Computed values

RbNaHgF6 (P312) by r2SCAN (remark: doubtful: a missing or small moment may come from starting with too little spin, or none; without LO-TO splitting) => highest-frequency Γ mode without LO–TO splitting 452 cm-1
zircon-type HfSiO4, +1.5% axial strain in the [001] direction by SevenNet-l3i5 (machine-learned potential) => lowest optical-branch frequency at the BZ center (negative for an imaginary mode) 131.7 cm-1
In5GaP5Sb (Pmm2) by HSE06 => electron band mass 0.07 m_0
2H-NbS2, (0001)-plane biaxial strain: -1.2% by r2SCAN+D3(BJ) => lowest optical-branch frequency at the BZ center (negative for an imaginary mode) 34.17 cm-1
FeOsRhGe (F-43m) by PBEsol => lowest optical-branch frequency at the BZ center (negative for an imaginary mode) 164.7 cm-1
Hf2ZrSeS5 (Cm) by vdW-DF2 (remark: doubtful: it includes the strain energy of another functional's geometry) => heat of formation -1.7 eV/atom
3R-AgAlO2 by GW (G0W0 from HSE06) => calculated band gap 3.4 eV [experiment: band gap 3.2 eV (3-layer polytype, powder, diffuse reflectance)]
Sc2Zn3Ge (R-3m) by AM05 => heat of formation -0.4 eV/atom